Computed values

At the PBE+D3(BJ) level, a (001) slab of tetragonal Sr2CuO4 (space group I4/mmm) (18.1 Å thick layer) shows a work function of 3.84 eV.
According to RPBE, a (001) slab of MnP-type NiSi (5.5 Å thick layer) has a work function of 4.16 eV. As measured, NiSi (Pnma) has a work function of 4.82 eV.
At the DFT-LDA level, the (100) surface of CaPd2As2 (space group I4/mmm) (8.6 Å film) shows a work function of 4.41 eV.
At the r2SCAN meta-GGA level, a (100) slab of tetragonal MnGaGe (space group P4/nmm) (9.9 Å thick layer) shows a work function of 4.53 eV.
According to GGA-PBE, a (001) slab of B20 OsSi (11.9 Å thick layer) has a work function of 4.89 eV.
At the GGA-PBEsol level, a (010) slab of orthorhombic Ta4WC5 (space group Immm) (4.4 Å thick layer) shows a work function of 3.63 eV.
At the GGA-PBE level, the (001) surface of CoWP (space group Pnma) (6.7 Å film) shows a work function of 4.29 eV.
At the DFT-LDA level, a two-dimensional (2D) nanosheet of tetragonal FeTe (space group P4/nmm) (number of layers: 1) shows a work function of 4.39 eV. Experiment gives FeTe (P4/nmm) a work function of 4.43 eV (film, 10 layers, (001) face, UPS).
At the GGA-PBEsol level, the (001) surface of LaTiGe2 (space group Cmcm) (4.1 Å film) shows a work function of 3.30 eV.
At the GGA-PBEsol level, the (10-10) surface of PtAu (space group R-3m) (4.9 Å film) shows a work function of 5.78 eV.
At the revPBE level, the (010) surface of IrPtGeSi (space group P21/m) (7.2 Å film) shows a work function of 4.49 eV.
According to WC, the (100) surface of SnSi2CGe2 (space group I-4m2) (7.3 Å film) has a work function of 4.73 eV.
According to DFT-LDA, a (010) slab of monoclinic CoNi2Al3 (space group P21/m) (4.0 Å thick layer) has a work function of 4.82 eV.
According to r2SCAN meta-GGA, the (010) surface of orthorhombic TiNiSi (space group Pnma) (7.3 Å film) has a work function of 4.51 eV.
At the rev-vdW-DF2 level, the (110) surface of CoNiSi4 (space group I41/amd) (7.6 Å film) shows a work function of 5.17 eV.
According to RPBE, a (001) slab of tetragonal VCr2O6 (space group P42/mnm) (12.8 Å thick layer) has a work function of 4.10 eV.